Simulation summary

formula, space group, functional, formation energy per atom [eV atom⁻¹], observed
La7Rh3, P63mc, DFT (PBEsol), -0.50, -
K₂Sb₄O₁₁, "C2/m, No. 12", HSE06 hybrid DFT, -1.52, -
In₂PbSe (indium lead selenide), "I4̄2d, No. 122", r²SCAN+rVV10, -0.20, -
HgBe₂Te₃ (mercury beryllium telluride), "Cc, No. 9", HSE06 hybrid DFT, -0.39, -
Mo₂O₃ (molybdenum oxide), "R3̄c, No. 167", r2SCAN meta-GGA, -1.87, -
Na3LiWO5, P-1, r2SCAN meta-GGA, -2.23, -
CuAlTeSe, "Cc, No. 9", r²SCAN+rVV10, -0.55, -
Mn₃PdN antiperovskite, -, r2SCAN meta-GGA, -0.55, -
Gd₂Ru₂O₇ (gadolinium ruthenium oxide), "Fd3̄m, No. 227", r2SCAN meta-GGA, -2.41, -
Ba2Ag2Sn, C2/c, r²SCAN+rVV10, -0.49, -
wurtzite-stannite Cu₂CdGeS₄, -, r2SCAN meta-GGA, -0.53, -
YHf₂N₃ (yttrium hafnium nitride), "P6₃mc, No. 186", r2SCAN meta-GGA, -1.94, -
CaSb₃O₆, "R3̄, No. 148", r2SCAN meta-GGA, -1.65, -
Zr-Mn compound ZrMn₂, "P6₃/mmc, No. 194", r2SCAN meta-GGA, -0.17, "formation enthalpy = -74.1 kJ/mol (powder, high-temperature direct synthesis calorimetry)"
GaNbO₄ (gallium niobium oxide), "C2/m, No. 12", HSE06 hybrid DFT, -2.44, -
Y₂Mn₂O₇ (yttrium manganese oxide), "Fd3̄m, No. 227", r2SCAN meta-GGA, -2.95, -
TlPr₃O₆ (thallium praseodymium oxide), "Cmc2₁, No. 36", r2SCAN meta-GGA, -2.88, -
Cr₅O₁₂ (chromium oxide), "Pbcn, No. 60", r²SCAN+U, -1.82, formation enthalpy = -2888.9 kJ/mol (298 K)
Y₅S₆ (yttrium sulfide), "C2/m, No. 12", r²SCAN+rVV10, -2.40, -
Mg2OS, Pmmn, r2SCAN meta-GGA, -2.26, -
Ge₂TeS₂, "Cc, No. 9", r²SCAN+rVV10, -0.11, -
Y2Zr2O7, Fd-3m, r2SCAN meta-GGA, -3.79, Y2Zr2O7 (Fm-3m): formation enthalpy = -985.18 kcal/mol (298 K)
Sc2MgN, Cmcm, r2SCAN meta-GGA, -1.06, -
Cu₃NbTe₂Se₂, "Cmm2, No. 35", r2SCAN meta-GGA, -0.48, -
LiCrBr₄ (lithium chromium bromide), "P2/m, No. 10", r²SCAN+rVV10, -1.28, -
Tm₃InC (thulium indium carbide), "Pm3̄m, No. 221", r2SCAN meta-GGA, -0.73, -
Tb(CN₂)F, "Cmcm, No. 63", r2SCAN meta-GGA, -1.88, -
Pd3Ag4, R-3m, r2SCAN meta-GGA, -0.07, -
LiZnSb (lithium zinc antimonide), "P6₃mc, No. 186", HSE06+D3, -0.47, -
Mn3Fe, Pmmm, r²SCAN+rVV10, 0.04, -
ZnInAlO₄ (zinc indium aluminum oxide), "Cmcm, No. 63", HSE06 hybrid DFT, -2.09, -
Y₂O₂Se, "P3̄m1, No. 164", r2SCAN meta-GGA, -3.42, -